Computed values

r2SCAN+rVV10 run on CeSb (space group Fm-3m) finished: largest sphere-integrated spin magnetisation = 1.02 Bohr magnetons; vs experimental value: ordered moment = 2 μB (for Ce, roughly)